Simulation summary

* SrLaAlSiO6 (#216): HSE06 mean atomic volume 10.3 Å3/atom
* TiTaO3N (#19): r²SCAN mean atomic volume 9.8 Å3/atom
* In4SCl3 (#221): r²SCAN+rVV10 mean atomic volume 28.3 Å3/atom
* K12Pr10Se3S20 (P2): r²SCAN+rVV10 mean atomic volume 28.2 Å3/atom
* Mn2NTe (Cmcm): r²SCAN mean atomic volume 18.4 Å3/atom
* Ca2Sb (#139): r²SCAN mean atomic volume 31.6 Å3/atom [experimental value: Ca2Sb (I4mm): volume 30.04 Å³/atom (diffraction)]
* RaPt (#194): r²SCAN mean atomic volume 32.5 Å3/atom
* Ag2Hg2GaAsSe6 (#8): BEEF-vdW mean atomic volume 28.5 Å3/atom
* KZn4As2P (#166): r²SCAN+rVV10 mean atomic volume 20.7 Å3/atom
* In8TeS7 (#160): r²SCAN+rVV10 mean atomic volume 27.8 Å3/atom
* AlCrP2O2N4 (#11): r²SCAN mean atomic volume 9.1 Å3/atom
* MgFeScO4 (R3m): r²SCAN+U mean atomic volume 11.4 Å3/atom
* Ta2Nb2Re3 (#139): GGA-PBEsol mean atomic volume 16.2 Å3/atom
* Ag3TaTe4 (#215): r²SCAN mean atomic volume 33.5 Å3/atom
* MgBe4TeSe4 (I-4): r²SCAN+rVV10 mean atomic volume 19.7 Å3/atom
* CaEuB12O8N8 (#5): HSE06 mean atomic volume 10.4 Å3/atom